r2SCAN run on anti-CdCl2-type cesium oxide, pressure: 4 GPa finished: volume = 28.3 Å³ per atom [experiment: Cs2O (R-3m) at ambient pressure: volume 33.10 Å³/atom (diffraction)]
PET-MAD-S 1.6 (machine-learned potential) run on Cd2SSe (R-3m) finished: volume = 21.5 Å³ per atom
PBE run on Pt4Sn3Si3 (P-6m2) finished: volume = 19.5 Å³ per atom
rigid-ion Morse (force field) run on ZrGe3O8 (Pm) finished: volume = 14.2 Å³ per atom
LDA run on CdI2-type tin diselenide finished: volume = 24.5 Å³ per atom [experiment: volume 25.73 Å³/atom (diffraction)]
MACE-MPA-0 (machine-learned potential) run on spinel zinc gallate finished: volume = 10.8 Å³ per atom
SevenNet-l3i5 (machine-learned potential) run on Cd2HfZrO6 (P4/mmm), pressure: 10 GPa finished: volume = 13.4 Å³ per atom
PBE+D3(BJ) run on tetragonal tin monoxide, -1.2% equibiaxial strain in (001) finished: volume = 17.2 Å³ per atom [experiment: unstrained SnO (P4/nmm): volume 17.46 Å³/atom (diffraction)]
r2SCAN run on InBAsSb (Pmm2), pressure: 1.5 GPa finished: volume = 22.3 Å³ per atom
PET-OMAD-S (machine-learned potential) run on NaH6TeO6F (R3) finished: volume = 9.4 Å³ per atom
PBE run on NiAs-type molybdenum mononitride finished: volume = 10.0 Å³ per atom [experiment: MoN (P63mc): volume 10.01 Å³/atom (diffraction)]
EAM (force field) run on Fe2Pt3Pd3 (P4mm), -2.25% biaxial strain in the (001) plane finished: volume = 13.7 Å³ per atom